{"compound": "RuCoLaBaO6", "space_group": "No. 146", "method": "r2SCAN+U", "magnetic moment [μB/atom]": 0.00}
{"compound": "ScTeI7", "space_group": "No. 194", "method": "r2SCAN+rVV10", "magnetic moment [μB/atom]": 0.07}
{"compound": "Cu5Sc2AlF24", "space_group": "P2/m", "method": "r2SCAN+U", "magnetic moment [μB/atom]": 0.00}
{"compound": "GdTiO3", "space_group": "Pnma", "method": "r2SCAN+U", "magnetic moment [μB/atom]": 1.20, "measured": "net moment = 1.2 μB/atom (by magnetometry, on a single crystal)"}
{"compound": "ZrSr2Se4", "space_group": "No. 11", "method": "DFT-r2SCAN", "magnetic moment [μB/atom]": 0.00}
{"compound": "VAlSiBO6", "space_group": "No. 14", "method": "r2SCAN+U", "magnetic moment [μB/atom]": 0.00}
{"compound": "Al5Au3Mg", "space_group": "No. 15", "method": "DFT-r2SCAN", "magnetic moment [μB/atom]": 0.00}
{"compound": "Ti5LiK2O12", "space_group": "No. 1", "method": "r2SCAN+U", "remark": "the magnetic order is undecided", "magnetic moment [μB/atom]": 0.05}
{"compound": "Cu2Ni5O8", "space_group": "P4/mnc", "method": "r2SCAN+U", "magnetic moment [μB/atom]": 0.00}
{"compound": "Mo2B2O9", "space_group": "No. 6", "method": "DFT-r2SCAN", "magnetic moment [μB/atom]": 0.00}
{"compound": "BaB2C4", "space_group": "No. 40", "method": "DFT-r2SCAN", "magnetic moment [μB/atom]": 0.00}
{"compound": "Ti2LiTe4", "space_group": "No. 166", "method": "r2SCAN+rVV10", "remark": "the magnetic order is undecided", "magnetic moment [μB/atom]": 0.14}
{"compound": "skutterudite rhodium triarsenide", "method": "DFT-r2SCAN", "magnetic moment [μB/atom]": 0.00}
{"compound": "ZrNa2TeO6", "space_group": "No. 14", "method": "DFT-HSE06", "magnetic moment [μB/atom]": 0.00}
{"compound": "NiBaTe3", "space_group": "No. 11", "method": "DFT-r2SCAN", "magnetic moment [μB/atom]": 0.00}
{"compound": "Au2O2F6", "space_group": "No. 2", "method": "r2SCAN+rVV10", "magnetic moment [μB/atom]": 0.00}
{"compound": "Y2MgSe4", "space_group": "C2/m", "method": "r2SCAN+rVV10", "magnetic moment [μB/atom]": 0.00}
{"compound": "Ta4H3", "space_group": "I-43d", "method": "DFT-r2SCAN", "magnetic moment [μB/atom]": 0.00}
{"compound": "CrMoO4", "space_group": "I41md", "method": "DFT-HSE06", "magnetic moment [μB/atom]": 0.67}
{"compound": "Hg3As4O12I2", "space_group": "No. 2", "method": "r2SCAN+rVV10", "magnetic moment [μB/atom]": 0.00}
{"compound": "ZrNi3O5", "space_group": "No. 8", "method": "r2SCAN+U", "magnetic moment [μB/atom]": 0.00}
{"compound": "Zn2RhCo2", "space_group": "No. 139", "method": "optB86b-vdW", "magnetic moment [μB/atom]": 0.63}
{"compound": "Ga2InLaO6", "space_group": "No. 15", "method": "r2SCAN+rVV10", "magnetic moment [μB/atom]": 0.00}
{"compound": "RuLaF7", "space_group": "No. 2", "method": "r2SCAN+rVV10", "remark": "the magnetic order is undecided", "magnetic moment [μB/atom]": 0.00}
{"compound": "Al2ZnSi2", "space_group": "No. 123", "method": "DFT-r2SCAN", "magnetic moment [μB/atom]": 0.00}
{"compound": "AlFe3O6", "space_group": "No. 146", "method": "DFT-HSE06", "magnetic moment [μB/atom]": 0.50}
{"compound": "Ti4Te5", "space_group": "No. 1", "method": "r2SCAN+rVV10", "magnetic moment [μB/atom]": 0.00}
{"compound": "Cu3YO3", "space_group": "No. 13", "method": "DFT-r2SCAN", "magnetic moment [μB/atom]": 0.00}
{"compound": "Fe2SiO5", "space_group": "I41/amd", "method": "DFT-r2SCAN", "magnetic moment [μB/atom]": 0.00}
{"compound": "Mo2HfO5", "space_group": "No. 12", "method": "DFT-r2SCAN", "magnetic moment [μB/atom]": 0.00}
{"compound": "lithium cobalt arsenate", "space_group": "No. 62", "method": "r2SCAN+U", "magnetic moment [μB/atom]": 0.00}
{"compound": "PaY2C2", "space_group": "No. 164", "method": "DFT-r2SCAN", "magnetic moment [μB/atom]": 0.09}